compound	space group	system	method	remark	result	expt.
Pt5SnSb	P4/mmm, no. 123	Bi substitutional on Sb, 1-in-4 replacement	DFT (LDA)	-	DOS near E_F (about ±0.4 eV) 0.403 states/eV per atom	-
Co3Pt3Cu	R3m	Fe substituting for Co (site 1 of 3), 8.33% Fe	DFT (r2SCAN)	-	a-axis lattice constant 2.665 Å; lattice parameter c 45.56 Å; average distance from the impurity site to the 12 nearest atoms 2.631 Å; ΔV_atom/V_atom 0.207 %	-
Hf3GaN(110)	Cmcm, no. 63	slab thickness = 6.4 Å	hybrid DFT (HSE06)	-	DOS near E_F (about ±0.2 eV) 0.538 states/eV per atom	-
AgAuB2O4	C2	-	PBEsol+D3(BJ)	doubtful: it includes the strain energy of another functional's geometry	E_form -1.37 eV/atom	-
Ba2Pt3AgSn4	P-4m2, no. 115	neutral vacancy on the Pt sublattice (5-fold site), 30-atom cell, chemical potentials of the pure elements	hybrid DFT (HSE06)	doubtful: it includes the strain energy of another functional's geometry	defect formation energy 2.34 eV	-
RbNa2Bi	Pmmn, no. 59	-	PET-OMat-S (machine-learned potential)	-	E_form -0.36 eV/atom	-
Mg3CuAl3Ge2	P-62m, no. 189	-	PBEsol+D3(BJ)	-	DOS near E_F (about ±0.4 eV) 0.269 states/eV per atom; VRH shear modulus G 50.11 GPa; Hill-averaged Young's modulus 125.0 GPa; elastic constant C11 156.6 GPa; elastic constant C12 55.73 GPa; elastic constant C13 40.43 GPa	-
In2Al3As5	Cm	-	hybrid DFT (HSE06)	-	theoretical largest energy gap near the Fermi level 1.809 eV; theoretical energy gap between occupied and unoccupied states 1.809 eV	-
Mn4Co3Ni	Fmm2, no. 42	-	BLYP	doubtful: it includes the strain energy of another functional's geometry	energy relative to the composition-weighted average of MnCo and MnNi in their Pmma forms 10.08 meV per atom	-
W2Mo3S4Se6	Cm	-	HSE06+D3(BJ)	-	theoretical largest energy gap near the Fermi level 1.448 eV; theoretical energy gap between occupied and unoccupied states 1.448 eV	-
CsZn2BO3Cl2	R32, no. 155	neutral B self-interstitial, 36 atoms/cell	DFT-PBEsol	-	total magnetic moment per cell 1 Bohr magnetons; maximum site-projected spin moment 0.103 Bohr magnetons	-
double perovskite Ca2NiWO6(010)	-	slab thickness = 8.3 Å	r²SCAN+rVV10	-	net magnetization 0.20 μB per atom	-
orthorhombic LuFeO3	Pnma, no. 62	-	DFT (r2SCAN)	-	maximum site-projected spin moment 4.067 Bohr magnetons	LuFeO3 (P63cm): ordered moment = 2.84 μB (for Fe, 6 K, neutron diffraction)
Ta4Ru3Al	P4/mmm	(110) surface, 8.5 Å film	DFT (r2SCAN)	-	avg. NN distance r_NN 2.620 Å; slab thickness d between the centres of the outermost atoms 6.938 Å; shortest interatomic distance 2.493 Å	-
LaRhGa3(100)	I4mm, no. 107	slab thickness = 6.4 Å	HISS	-	DOS near E_F (about ±0.2 eV) 0.529 states/eV per atom	-
InAlS3	C2/m	sheet, 2 layers	HISS+SOC	-	theoretical direct gap E_g,dir 3.225 eV	-